Calculations on Sc4GeAs3 in Pm-3m with r²SCAN yield a phonon-limited resistivity at 300 K along the best direction in r2SCAN of 19.61 μΩ cm, a ratio of the highest to the lowest resistivity by direction in r2SCAN of 1, a phonon-limited resistivity at 77 K by Ziman's formula in r2SCAN of 2.17 μΩ cm, a rise of the phonon-limited resistivity with temperature at 300 K in r2SCAN of 0.383 % per K, a Drude lifetime of the electrons at 300 K in r2SCAN of 19.9 fs and a plasma energy in r2SCAN of 3.54 eV. With r²SCAN, we obtain for rhombohedral KNa2Ag3Sb2 in R-3m a magnetic moment of 0.00 μB/atom. Calculations on tetragonal TlCu4S3 in P4/mmm with r²SCAN yield a volume of 17.5 Å³/atom. With r²SCAN+rVV10, we obtain for tetragonal Ba2MgGe2 in P4/mbm a share of sunlight that a flat surface absorbs of 57 %, a plasmonic quality −ε1/ε2 at 555 nm of 0.00, a reflectance at 555 nm of 43 %, a transmittance of daylight through a film 10 nm thick of 29 %, a contrast of the reflectance between polarisations at 555 nm of 8 points and a ratio of the second-greatest to the greatest of the three principal plasma energies of 1. Calculations on hexagonal HfAuBe in P63/mmc with r²SCAN yield a magnetic moment of 0.00 μB/atom. With r²SCAN, we obtain for CeThPoO6 in Cm a magnetic moment of 0.00 μB/atom. With r²SCAN, we obtain for orthorhombic NaRhF4 in Cmmm a density of 4.23 g/cm³, an energy above competing phases of 36 meV/atom and a cohesive energy of 3.88 eV/atom. Calculations on cubic Th2AlBi in Fm-3m with r²SCAN yield a volume of 28.8 Å³/atom. With r²SCAN+rVV10, we obtain for infinite-layer SrFeO2 in P4/mmm a largest atomic moment of 3.29 μB, a magnetisation of 0.00 T and a lead of parallel spins over the best other order of -134.6 meV per magnetic atom. As measured, it has an ordered moment of 3.6 μB (for Fe, 10 K, neutron powder diffraction). With HSE06, we obtain for orthorhombic LiHF2 in Pnnm a magnetic moment of 0.00 μB/atom. Calculations on tetragonal SrPd2Si2 in I4/mmm with r²SCAN yield a share of sunlight that a flat surface absorbs of 36 %, a plasmonic quality −ε1/ε2 at 800 nm of 1.01, a reflectance at 800 nm of 70 %, a transmittance of daylight through a film 10 nm thick of 51 %, a contrast of the reflectance between polarisations at 800 nm of 12 points and a ratio of the second-greatest to the greatest of the three principal plasma energies of 0.94. With HSE06, we obtain for Rb2GeS3 in C2/m a calculated least direct gap of 3.39 eV. Calculations on orthorhombic WRu3B8 in Pmm2 with r²SCAN yield a formation energy of -0.33 eV/atom. Calculations on MgCl2 in P-31m with r²SCAN yield a volume of 21.2 Å³/atom. Experimentally, MgCl2 (P-3m1) has a volume of 22.68 Å³/atom (diffraction). With r²SCAN+rVV10, we obtain for orthorhombic Ca2TiS4 in Pnma a magnetic moment of 0.00 μB/atom. With PBE, we obtain for hexagonal Na2S in P-62m a volume of 21.6 Å³/atom. Experiment gives Na2S (Fm-3m) a volume of 23.39 Å³/atom (diffraction).